DFT results

compound & space group & theory & computed least direct gap [eV] & experimental value \\
\hline
YOF & C2/c & HSE06 & 6.76 & YOF (R-3m): band gap 7.2 eV (powder) \\